DFT results

| formula | space group | case | theory | remark | result | measured |
|---|---|---|---|---|---|---|
| NASICON-type NaSn2(PO4)3 | R-3 | - | DFT-r2SCAN | - | density 3.80 g/cm³; energy above competing phases -33 meV/atom; cohesive energy 5.15 eV/atom | - |
| Ba4Sr2Ti2V3O16 | I4/mmm | - | DFT-r2SCAN | - | density 5.96 g/cm³; energy above competing phases 47 meV/atom; cohesive energy 6.13 eV/atom; states at Fermi level 0.13 per eV per atom | - |
| CoGaB(010) slab | Cmcm | ISPIN = 1 | DFT-r2SCAN | - | work function 4.88 eV | - |
| BaAl2Te4 | Cccm | - | r²SCAN+rVV10 | - | bulk modulus 26 GPa | - |
| Sb4Te3Se6(01-12) slab | P-3m1 | - | r²SCAN+rVV10 | - | surface energy 0.24 J/m² | - |
| CdI2-type germanium(II) iodide | - | - | r²SCAN+rVV10 | - | shear modulus 11 GPa; Young's modulus 27 GPa | - |
| Li2Te2O5 | Pbcn | (110) surface | DFT-r2SCAN | - | ionization potential 6.18 eV | - |
| anti-NiAs-type niobium mononitride | - | - | DFT-r2SCAN | - | bulk modulus 334 GPa | NbN (hexagonal epsilon-NbN, P63/mmc): bulk modulus = 373.3 GPa (ceramic, 300 K, ultrasonic interferometry) |
| VW | Fd-3m | - | DFT-r2SCAN | - | volume 14.6 Å³ per atom | - |
| Pd5Cu4Be9 | P4/mmm | - | DFT-r2SCAN | - | density 7.60 g/cm³; energy above competing phases 27 meV/atom; cohesive energy 4.25 eV/atom; states at Fermi level 0.30 per eV per atom | - |
| Pt19Ag6Au5B4 | P31m | - | DFT-r2SCAN | - | net magnetic moment 0.00 μB per atom | - |
| Y3Pd4 | R-3 | - | DFT-r2SCAN | - | density 7.98 g/cm³; energy above competing phases -8 meV/atom; cohesive energy 5.04 eV/atom; states at Fermi level 0.39 per eV per atom | - |
| LaFe2AsN | Cmcm | neutral nitrogen vacancy, N-rich chemical potentials | DFT-r2SCAN | - | formation energy 3.09 eV | - |
| La7BiO12(0001) slab | R-3 | - | r²SCAN+rVV10 | about 1.0 eV more on a face of like energy | semilocal ionisation energy 3.16 eV; semilocal electron affinity -0.10 eV | - |
| Sr7Nb2O12 | R32 | - | DFT-r2SCAN | - | volume 15.5 Å³ per atom | - |
| MgBeS2 | I-42d | - | DFT-HSE06 | - | calculated least direct gap 4.16 eV; density 2.24 g/cm³; energy above competing phases 59 meV/atom | - |
| Pt8Ag14F | P2/m | - | DFT-r2SCAN | - | density 13.79 g/cm³; energy above competing phases 36 meV/atom; cohesive energy 3.89 eV/atom; states at Fermi level 0.34 per eV per atom | - |
| MoCd8As15 | P1 | - | r²SCAN+rVV10 | - | bulk modulus 42 GPa | - |
| Ca2MgTaO5F | Pc | - | DFT-r2SCAN | - | formation energy -3.38 eV per atom | - |
| Ca2VSbO6 | Cmc2_1 | ion: O, by: vacancy, directions: 1 | a search for hops corrected in HSE06 (with a learned potential, which alone relaxed some or all structures) | here with no correction for the supercell's size | migration barrier for O by vacancies along the easiest path, by HSE06 0.33 eV | - |
| Tb4O4(O2)Cl2 | R-3m | - | DFT-HSE06 | - | formation energy -3.11 eV per atom | - |
| LiBaAgTe2 | I-4m2 | - | r²SCAN+rVV10 | - | density 5.85 g/cm³; energy above competing phases 26 meV/atom; cohesive energy 3.60 eV/atom | - |
| La4Ti3O12 | R-3 | neutral oxygen vacancy | r²SCAN with the RPA's correction | - | energy of a vacancy of O with the RPA's correction 6.27 eV | - |
| Ca4V2O9(001) slab | P-1 | terminated at a different atomic plane | r²SCAN+U | - | surface energy 0.62 J/m² | - |
| Sr2CoMnSi2O10 | P2_1 | - | DFT-r2SCAN | - | largest atomic moment 2.45 μB; magnetisation 0.00 T; lead of parallel spins over the best other order -2 meV per magnetic atom | - |
| Sc15As8 | P-4m2 | - | DFT-r2SCAN | - | density 4.54 g/cm³; energy above competing phases 4 meV/atom; cohesive energy 4.77 eV/atom; states at Fermi level 0.51 per eV per atom | - |
| CuIn2(AsF6)F8 | P-1 | - | HSE06+D3 | - | formation energy -2.18 eV per atom | - |
| Al2Zr2S2F7 | I4/mmm | - | DFT-r2SCAN | - | net magnetic moment 0.00 μB per atom | - |
| monoclinic TlGaSe2 | C2/c | - | r²SCAN+rVV10 | - | volume 27.7 Å³ per atom | volume = 28.00 Å³/atom (diffraction) |
| CaMgSi2N4 | Pc | (010) surface | DFT-r2SCAN | - | adsorption energy of whole CH4 in r2SCAN -0.17 eV | - |
| Co2NiGe3 | Cmmm | (131) surface | DFT-r2SCAN | - | surface energy 1.43 J/m² | - |
| Ba2Sr2NiCu4Ga | P21/m | (001) surface, no spin | DFT-r2SCAN | - | surface energy 0.20 J/m² | - |